- rosiaite-type PbSb2O6(11-20), 5.4 Å slab: HSE06 calculated smallest direct gap 3.921 eV
- InSbSTe2 (R3m), sheet, 1 layer: WC calculated smallest direct gap 0.803 eV
- NaHS, (100) surface slab, ~11 Å thick, indexed on the ordered crystal's axes, outermost Na replaced by Ag: HSE06@PBE calculated smallest direct gap 2.914 eV
- YNbO4 (P21), (100) surface, 10.4 Å film: PBE calculated smallest direct gap 3.052 eV [experimental value: bulk YNbO4 (C2/c): band gap = 4.4 eV (transmittance)]